Simulation summary

MoTaV4 [Cmmm, no. 65]; DFT-PBEsol (remark: without LO-TO splitting); highest zone-center phonon frequency 295 cm-1
WSe2 (tungsten(IV) selenide) [P-6m2, no. 187]; r2SCAN+D3(BJ); computed band gap 1.2 eV; vs expt.: WSe2 (2H, P63/mmc): band gap = 1.2 eV
AgInSeTe [Cc, no. 9], P1 atomic arrangement with 67% mixed pairs; vdW-DF (remark: doubtful: it includes the strain energy of another functional's geometry); energy relative to the I212121 order -2.588 meV/atom
AlCsSe2 [C2/c, no. 15]; SevenNet-l3i5 (machine-learned potential); formation energy -1.2 eV/atom
ZrIr2Si3 [I4/mmm]; DFT-r2SCAN; density of states within about 0.4 eV of the Fermi level 0.420 states/eV per atom
As2La6P3Te [C2/m, no. 12]; DFT-PBEsol; bulk modulus 74 GPa
ZrNbSi2Bi2 [P4mm]; PET-OMAD-S (machine-learned potential); bulk modulus 111 GPa
β-dimagnesium silicide; MS2; computed band gap 0.5 eV; vs expt.: band gap = 0.8 eV (approximate value)
Na6S4Sn [P63mc, no. 186]; PET-OMat-S (machine-learned potential) (remark: without LO-TO splitting); highest zone-center phonon frequency 263 cm-1
Mo2S6W, 2D form, +4.5% equibiaxial in-plane strain; GW (G₀W₀@r2SCAN); computed band gap 1.6 eV
CuAu-I-type MnPt, +3% (100) biaxial strain; AM05 (remark: doubtful: the run may have ended in a false, metastable or unconverged electronic or spin state); density of states within about 0.4 eV of the Fermi level 0.612 states/eV per atom
Fe7InN2 [Fm-3m]; DFT-PBEsol; density of states within about 0.2 eV of the Fermi level 1.283 states/eV per atom; spin polarisation near the Fermi level -26.54 %; largest spin moment on one atom 3.010 μB